When Cr₈Ni (I4/mmm, no. 139) is calculated with PET-OMat-S (machine-learned potential), the formation energy per atom is 0.10 eV/atom.

When KNiO6I (P312) is calculated with r²SCAN (remark: doubtful: two programs disagree under PBEsol), the median of the optical transition energies is 4.032 eV.

When cubic Mn₃Ga (Fm3̄m, no. 225) (at 1.5 GPa) is calculated with GGA-PBEsol, the average DOS within approximately ±0.2 eV of the Fermi level is 1.095 states/eV per atom, the Fermi velocity averaged over the Fermi surface is 1.508 10⁵ m/s and the largest local spin magnetic moment μ_spin is 2.462 μB. Measurements on Mn3Ga (I4/mmm) at ambient pressure find an ordered moment of 2 μB (powder, for Mn, neutron diffraction).

When Ti5CrMn6 (Immm) (at 10 GPa) is calculated with vdW-DF-C09, the average DOS within approximately ±0.4 eV of the Fermi level is 0.873 states/eV per atom.

We ran r²SCAN on MnH₂ (I4/mmm, no. 139) (at 10 GPa) (remark: not the ground state) and found that its magnetization M is 0.00 μB/atom.

We ran HSE on Ti₅C₂N₃ (Immm, no. 71) and found that its formation energy per atom is -1.55 eV/atom.

We ran GGA-PBEsol on anti-ReO3-type Na₃N and found that its a is 4.695 Å, its calculated density is 1.331 g/cc and its mean NN distance is 2.347 Å. Measurements on it find a = 4.725 Å (293 K, diffraction).

We ran r2SCAN+D3(BJ) on MoNb₂WSe₈ (Pmm2, no. 25) and found that its calculated band-gap energy is 0.00 eV.

When MgMnRhPt (F4̄3m, no. 216) is calculated with MACE-MPA-0 (machine-learned potential) (remark: without LO-TO splitting), the top zone-centre optical mode is 313 cm-1.

We ran PET-OMat-S (machine-learned potential) on CoAl₂SO₈ (Cmmm, no. 65) ((001) biaxial strain, ε = -1.6%) and found that its E_strained − E_unstrained is 5.603 meV/atom and its avg. in-plane stress (+ = tension) is -6.633 GPa.

When Cd₂SSe (P3m1, no. 156) (+2.25% shear, axes [112̄0] and [11̄00]) is calculated with Stillinger-Weber (force field), the E_strained − E_unstrained is 1.506 meV/atom and the shear stress is 0.817 GPa.

We ran HSE on Cr₄AgZnSe₈ (F4̄3m, no. 216) and found that its calculated band-gap energy is 0.00 eV.

We ran r2SCAN+SOC on Ti₈MnWCo₂ (C2/m, no. 12) and found that its average DOS within approximately ±0.4 eV of the Fermi level is 1.204 states/eV per atom.

When Pb₂HfTiO₆ (P4/mmm, no. 123) is calculated with r²SCAN, the formation energy per atom is -2.68 eV/atom.

We ran MS-PBEl on Fe₃Co₄Si (I4/mmm, no. 139) and found that its magnetization M is 1.90 μB/atom.

When Mn₂Fe₃Co₃ (R3̄m, no. 166) is calculated with vdW-DF2 (remark: doubtful: it includes the strain energy of another functional's geometry), the formation energy per atom is 0.17 eV/atom.